DFT results

## lithium fluoride [Fm3̄m]
PET-MAD-S 1.6 (machine-learned potential) results
mean atomic volume: 8.0 Å³/atom
experimental value: volume = 8.17 Å³/atom (diffraction)

## Si2GeSn [P-4m2]
GFN1-xTB (tight binding) results
mean atomic volume: 24.9 Å³/atom

## metallic silver [Fm3̄m], (001) plane strained biaxially by +0.75%
SCC-DFTB (tight binding) results
mean atomic volume: 19.3 Å³/atom
experimental value: unstrained Ag (Fm-3m): volume = 17.06 Å³/atom (diffraction)

## HgZnSeTe [R3m]
PET-OMAD-S (machine-learned potential) results
mean atomic volume: 28.3 Å³/atom